We ran HSE06 on Na2PbF2I4 (I4/mmm) and found that its formation energy is -1.2 eV per atom. We ran PBEsol on ordered PbHf0.5Zr0.5F6 (C222) and found that its formation energy is -3.3 eV per atom. When CdGaAsSe (R3m) is calculated with PET-OMat-S (machine-learned potential), the formation energy is -0.4 eV per atom. We ran HSE06 on ordered Ge0.5Sn0.5TaC (I-4m2) and found that its formation energy is 0.7 eV per atom. We ran PBEsol on the Sc-Li-Zn compound Sc4Li3Zn (P4/mmm) and found that its formation energy is 0.1 eV per atom. We ran LDA on Hf6Ga2Ge (hafnium gallium germanide) (P4/mmm) (remark: doubtful: it includes the strain energy of another functional's geometry) and found that its formation energy is 0.1 eV per atom. We ran mBEEF on the Co-Pt-Ni-Ga compound CoPtNiGa (P4/nmm) (remark: doubtful: it includes the strain energy of another functional's geometry) and found that its formation energy is -0.3 eV per atom. When Pb3CdSe4 (lead cadmium selenide) (I4/mmm) is calculated with MACE-MPA-0 (machine-learned potential), the formation energy is -0.5 eV per atom. We ran PET-OMat-S (machine-learned potential) on YAl2BN4 (P2/m) and found that its formation energy is -0.6 eV per atom. We ran MACE-MPA-0 (machine-learned potential) on the Nb-Co-Ni compound NbCoNi (Cmcm) and found that its formation energy is -0.2 eV per atom. We ran PBEsol on SnPtS4 (tin platinum sulfide) (Imma) and found that its formation energy is -0.4 eV per atom. When the W-Ag compound W5Ag3 (C2/m) is calculated with PET-OMat-S (machine-learned potential), the formation energy is 0.6 eV per atom. When C12H16Cl2AgN4O8 (P-1) is calculated with HSE06+D3(BJ), the formation energy is -0.1 eV per atom. We ran PBEsol on NiZrO3 (nickel zirconium oxide) (R-3) and found that its formation energy is -2.2 eV per atom. When Ag3AsS3 (R3c) is calculated with PBEsol, the formation energy is -0.1 eV per atom. Experiment gives it a formation enthalpy of -121.4 kJ/mol (powder, 298 K, EMF with solid electrolyte). We ran PET-OMAD-S (machine-learned potential) on InGaAl2BP5 (Cm) and found that its formation energy is -0.3 eV per atom.